[HSE] DyFeO3 (dysprosium orthoferrite) in Pnma, No. 62, r²SCAN-relaxed geometry (remark: on the structure from r²SCAN, of the electrons alone, at long wavelengths): refractive index = 2.23, birefringence = 0.0512; vs experimental value: size of the birefringence = 0.034 (orthorhombic perovskite, at 633 nm)
[BLYP] OsSe2 in Pa-3: formation energy = -0.1 eV per atom; vs experimental value: formation enthalpy = -136 kJ/mol (powder, 298 K, torsion effusion decomposition pressures)
[PBE+D3] ZnO (zinc oxide): volume = 12 Å³ per atom; vs experimental value: volume = 11.90 Å³/atom (293 K, diffraction)
[vdW-DF2] LiInS2 (lithium thioindate) in Pna21, No. 33: formation energy = -1.1 eV per atom
[PBE+D3] BaV2O5(SeO3) in Pnma, No. 62: calculated least direct gap = 1.92 eV; vs experimental value: band gap = 2.13 eV (powder, UV-vis diffuse reflectance)
[r2SCAN+D3] alpha-iron tetraphosphide in P21/c, No. 14: formation energy = -0.4 eV per atom
[BEEF-vdW] AlB2-type YB2 in P6/mmm: volume = 12 Å³ per atom; vs experimental value: volume = 12.12 Å³/atom (diffraction)
[AM05] KB6 in Pm-3m: lattice constant a = 4.204 Å; vs experimental value: a = 4.232 Å (CaB6 type, 300 K, X-ray diffraction)
[HSEsol] V4O7 (tetravanadium heptoxide) in P-1, No. 2 (remark: in its own antiferromagnetic order): magnetic moment = 0.0 μB per atom
[r2SCAN+D4] double perovskite strontium yttrium niobate: volume = 14 Å³ per atom; vs experimental value: volume = 14.05 Å³/atom (293 K, diffraction)
[HSEsol] RbBO2 (rubidium metaborate) in R-3c, No. 167: volume = 16 Å³ per atom; vs experimental value: volume = 16.12 Å³/atom (293 K, diffraction)
[r2SCANh] CrSi (chromium monosilicide) in P213, No. 198: magnetic moment = 0.3 μB per atom
[GGA-PBEsol] huntite-type gadolinium iron borate: lattice constant a = 9.556 Å, lattice constant c = 7.546 Å; vs experimental value: a = 9.52, c = 7.544 Å (297 K, diffraction)
[PET-OMATPES (a learned potential that was trained on r2SCAN), at its own relaxed structure and not DFT's] HfRh in Pm-3m: volume = 17 Å³ per atom; vs experimental value: volume = 16.80 Å³/atom (diffraction)
[BLYP] K2EuSiSe5 in P21/c: lattice constant a = 12.159 Å, lattice constant b = 10.306 Å, lattice constant c = 9.258 Å, cell angle β = 91.11 degrees
[r2SCANh] half-Heusler GdPdBi: calculated band gap = 0.5 eV; vs experimental value: band gap = 0.07 eV (polycrystal, thermal activation of resistivity above room temperature)
[HSE] Na2SO3 (sodium sulfite) in P-3, No. 147: calculated least direct gap = 6.73 eV
[PBE0] Bi4O3(BO3)2 in P21/c, No. 14: formation energy = -1.6 eV per atom
[PBE0] Heusler Ni2TiGa in Fm-3m, No. 225: magnetic moment = 0.2 μB per atom
[BEEF-vdW] Rb3Ta2AsS11 in Cc, No. 9: volume = 29 Å³ per atom; vs experimental value: volume = 25.67 Å³/atom (100 K, diffraction)
[revPBE] Ni3Sn-type Sc3In: magnetic moment = 0.4 μB per atom; vs experimental value: saturation moment per atom = 0.038 μB (approximate)
[HSE06+D3] zircon-type terbium phosphate (remark: the highest polar mode's): TO phonon at Γ = 1089 cm⁻¹
[optB88-vdW] K2CuNbS4 in Fddd: lattice constant a = 5.565 Å, lattice constant b = 12.995 Å, lattice constant c = 22.889 Å; vs experimental value: a = 5.585, b = 13.132, c = 23.126 Å (diffraction, on the paper's own axes)
[r²SCAN] rock-salt lead selenide in Fm-3m, No. 225: volume = 29 Å³ per atom; vs experimental value: volume = 28.67 Å³/atom (298 K, diffraction)